Simulation summary

Task: estimate the GGA-PBE result for ErRh3B2 [P6/mmm] (remark: 4f levels left out).
Answer: calculated energy band gap 0.00 eV

Q: What does HSE give for tetragonal BiMgBaF [P4/nmm, #129]?
A: The calculated energy band gap is 1.50 eV.
In experiments on it, the band gap is 0.9 eV (LaOAgS-type (1111) tetragonal, powder, diffuse reflectance).

Q: What does r²SCAN+U give for monoclinic MgMnH2F6 [P2_1/c, #14]?
A: The calculated energy band gap is 4.30 eV.

Q: What does r²SCAN give for tetragonal AuPdMn [P4/nmm, #129]?
A: The calculated energy band gap is 0.00 eV.

Q: What does HSE give for NaCoS2 [R-3m]?
A: The calculated energy band gap is 2.04 eV.

Task: estimate the HSE result for tetragonal Cd5Cs2Te6 [P-4m2, #115].
Answer: calculated energy band gap 1.31 eV

Task: estimate the r²SCAN result for monoclinic Sc2BrCl2 [C2/m, #12].
Answer: calculated energy band gap 0.62 eV

Task: estimate the HSE result for tetragonal Cu2SrO2 [I4_1/amd, #141].
Answer: calculated energy band gap 3.19 eV
When it is measured, the band gap is 3.2 eV (p-type).

Task: estimate the r²SCAN result for monoclinic BiRb3O4 [P2/c, #13].
Answer: calculated energy band gap 1.39 eV

Q: What does HSE give for rhombohedral KNbO3 (potassium niobate) [R-3, #148]?
A: The calculated energy band gap is 5.50 eV.

Q: What does HSE give for orthorhombic BiSeBr (bismuth selenobromide) [Pnma, #62]?
A: The calculated energy band gap is 2.25 eV.
When it is measured, the optical gap is 1.5 eV (light polarised E parallel to c).

Q: What does r²SCAN give for rhombohedral Mn3BiTe2 [R-3m, #166]?
A: The calculated energy band gap is 0.00 eV.

Q: What does HSE give for Ac2ThGeSe3 [Cc]?
A: The calculated energy band gap is 0.74 eV.

Task: estimate the DD-r²SCANH result for Ca10O(PO4)6 [P-6].
Answer: calculated energy band gap 6.14 eV

Task: estimate the HSE result for orthorhombic K2BaO4 [Ibam, #72].
Answer: calculated energy band gap 4.73 eV

Task: estimate the HSE result for tetragonal Ca2C2S [P4/nmm, #129].
Answer: calculated energy band gap 2.76 eV

Q: What does r²SCAN give for triclinic TaMn2CoO6 [P1, #1]?
A: The calculated energy band gap is 0.98 eV.

Task: estimate the HSE result for monoclinic Hg2AgXe2I5 [Cm, #8].
Answer: calculated energy band gap 2.20 eV

Task: estimate the PBE+U result for A-site-ordered perovskite ThMn4Cu3O12.
Answer: calculated energy band gap 0.00 eV

Task: estimate the GGA-PBEsol result for orthorhombic SnNi2La5 [Ima2, #46].
Answer: calculated energy band gap 0.00 eV

Task: estimate the HSE result for trigonal MgSr2H6 [P-3m1, #164].
Answer: calculated energy band gap 3.72 eV

Q: What does HSE give for NbSBr [I-4m2]?
A: The calculated energy band gap is 0.73 eV.

Q: What does HSE give for LiSrAlAs2 [P2/m]?
A: The calculated energy band gap is 1.17 eV.

Task: estimate the HSEsol result for monoclinic Cu2Si2S5 [C2, #5].
Answer: calculated energy band gap 3.02 eV